formula & space group & case & method & remark & result & measured \\
\hline
Fe2CoPtNi4 & Pmm2 & - & optB88-vdW & - & density of states within about 0.2 eV of the Fermi level 0.678 states/eV per atom; spin polarisation near the Fermi level -52.49 %; largest spin moment on one atom 2.892 μB & - \\
Mg7PbSe6Te2 & Amm2 & +2.4% uniaxial strain along [001] & HSE06@PBE & - & calculated smallest direct gap 2.592 eV & - \\
MgCo$_3$O$_4$ & #156 & - & r2SCANh & not the ground state & calculated band gap 1.73 eV & - \\
SnSi$_4$C$_3$Ge$_2$ & #160 & - & GFN1-xTB (tight binding) & - & lowest optical phonon at the zone centre (negative if imaginary) 43.44 cm⁻¹ & - \\
NaYCr3O8 & P3m1 & - & r²SCAN & - & largest spin moment on one atom 2.260 μB & - \\
wurtzite AlSb & - & (10-10)-plane biaxial strain: -1% & GGA-PBE & - & volume 29.8 Å³ per atom & unstrained AlSb (F-43m): volume = 28.86 Å³/atom (diffraction) \\
ordered AlAs$_{0.5}$Sb$_{0.5}$ & #115 & - & TPSS & - & formation energy -0.28 eV per atom & - \\
FeB-type TiSi & #62 & - & GGA-PBE & - & density of states within about 0.2 eV of the Fermi level 0.287 states/eV per atom & - \\
L10 NiPt & P4/mmm & - & revPBE & doubtful: it includes the strain energy of another functional's geometry & formation energy -0.07 eV per atom & Pt0.5Ni0.5 (alloy, Fm-3m): formation enthalpy = -9.264 kJ/mol (298 K, solid solution, from solid Pt and Ni) \\
RhPd$_2$ & #12 & -1.5% strain applied along the [100] axis & PET-MAD-S 1.6 (machine-learned potential) & - & volume 14.4 Å³ per atom & - \\
ordered CdS$_{0.5}$Se$_{0.5}$ & #156 & - & PBEsol0 & - & calculated smallest direct gap 2.248 eV & - \\
ordered Hf$_{0.5}$Zr$_{0.5}$SiO$_4$ & #38 & under 1.5 GPa & PBE+D3(BJ) & - & hole mass (harmonic mean over directions) 1.305 m_e & - \\
Cr6Cu2CN & Fm-3m & +3.6% biaxial strain in the (111) plane & GGA-PBE & - & volume 11.3 Å³ per atom & - \\
NbW$_2$Al & #225 & - & optB88-vdW & - & formation energy 0.14 eV per atom & - \\
La$_3$ScBr$_3$ & #221 & - & PET-OMat-S (machine-learned potential) & - & volume 34.4 Å³ per atom & - \\
CoPtAl$_2$ & #156 & - & GGA-PBE & - & density of states within about 0.4 eV of the Fermi level 0.646 states/eV per atom; spin polarisation near the Fermi level -30.68 %; largest spin moment on one atom 1.872 μB & - \\
ordered Ca$_{0.5}$Sr$_{0.5}$SnO$_3$ & #123 & under 6 GPa & HSE06@PBE & - & calculated band gap 3.89 eV & - \\
Ga$_3$Al$_3$P$_4$As$_2$ & #25 & - & r²SCAN & - & formation energy -0.59 eV per atom & - \\
ordered Cd$_{0.5}$Zn$_{0.5}$In$_2$O$_4$ & #216 & - & GGA-PBEsol & - & volume 13.2 Å³ per atom & - \\
hexagonal LiI & - & (0001)-plane biaxial strain: -0.75% & HSE03 & - & calculated smallest direct gap 5.296 eV & LiI (P63mc): optical gap = 6.12 eV (film, exciton spectrum) \\
SrCdZnAs2 & P3m1 & +1% biaxial strain in the (0001) plane & GGA-PBEsol & - & energy relative to the unstrained cell 1.676 meV/atom; mean in-plane stress, positive in tension 1.116 GPa & - \\
ordered ZrAs$_{1.25}$P$_{0.75}$ & #6 & - & PET-OMat-S (machine-learned potential) & - & volume 18.4 Å³ per atom & - \\
NaInTe$_2$ & #140 & - & LDA & - & calculated smallest direct gap 0.605 eV & - \\
ordered Ga$_{0.2}$Al$_{0.8}$P & #44 & -0.5% strain applied along the [010] axis & GGA-PBE & - & volume 20.8 Å³ per atom & - \\